Computed values

Crystal	Space group	Method	Energy of formation [eV/atom]	experiment
triclinic lead yttrium fluoride (Pb$_{2}$YF$_{7}$)	P1	r2SCANh	-3.37	-
GeSe2	Fdd2	r2SCAN+rVV10	-0.29	GeSe2 (P21/c): formation enthalpy -102 kJ/mol (by combustion calorimetry in fluorine)
FeNi3H	Pm-3m	r2SCAN	-0.06	-
tetragonal AgK$_{2}$SbS$_{4}$	I$\bar{4}$	r2SCAN	-0.77	-